compound & symmetry & method & result & experiment \\
\hline
Ba2PI & No. 166 & PBEsol & ρ_calc 4.634 g/cm^3; mean nearest-neighbor separation 3.283 Å; lattice parameter a 4.676 Å; unit-cell edge length c 24.56 Å; average Ba-site bond length (3 nearest neighbors) 3.163 Å & density = 4.48 g/cm³ (anti-α-NaFeO2 type), a = 4.68, c = 24.69 Å (anti-α-NaFeO2 type) \\
LaAg & Pm-3m & PBEsol & ρ_calc 7.754 g/cm^3; mean nearest-neighbor separation 3.250 Å; lattice parameter a 3.753 Å; average La-site bond length (8 nearest neighbors) 3.250 Å & a = 3.792 Å (1.8 K, neutron diffraction) \\
Mg3Lu2Sc & No. 164 & PBEsol & ρ_calc 5.365 g/cm^3; mean nearest-neighbor separation 3.134 Å; lattice parameter a 5.144 Å; unit-cell edge length c 6.319 Å; average distance from Lu to its 8 nearest neighbors 3.157 Å; average distance from Sc to its 8 nearest neighbors 3.146 Å & - \\
Li2PdIn & No. 216 & PBEsol & ρ_calc 6.232 g/cm^3; mean nearest-neighbor separation 2.730 Å; lattice parameter a 6.304 Å; average In-site bond length (8 nearest neighbors) 2.730 Å & - \\
InScN2 & No. 160 & PBEsol & ρ_calc 5.286 g/cm^3; mean nearest-neighbor separation 2.101 Å; lattice parameter a 3.483 Å; unit-cell edge length c 16.85 Å; average Sc-site bond length (4 nearest neighbors) 2.095 Å & - \\
GaCuS2 & No. 156 & PBEsol & ρ_calc 4.918 g/cm^3; mean nearest-neighbor separation 2.273 Å; lattice parameter a 3.535 Å; unit-cell edge length c 6.158 Å; average Ga-site bond length (6 nearest neighbors) 2.482 Å & GaCuS2 (chalcopyrite, I-42d): density = 4.35 g/cm³ \\
Ca3MgO4 & Pm-3m & PBEsol & ρ_calc 3.396 g/cm^3; mean nearest-neighbor separation 2.336 Å; lattice parameter a 4.672 Å; average distance from Ca to its 6 nearest neighbors 2.336 Å; average distance from Mg to its 6 nearest neighbors 2.336 Å & - \\
YP & No. 225 & PBEsol & ρ_calc 4.525 g/cm^3; mean nearest-neighbor separation 2.802 Å; lattice parameter a 5.604 Å; average P-site bond length (6 nearest neighbors) 2.802 Å & density = 4.32 g/cm³ (X-ray), a = 5.661 Å (NaCl type) \\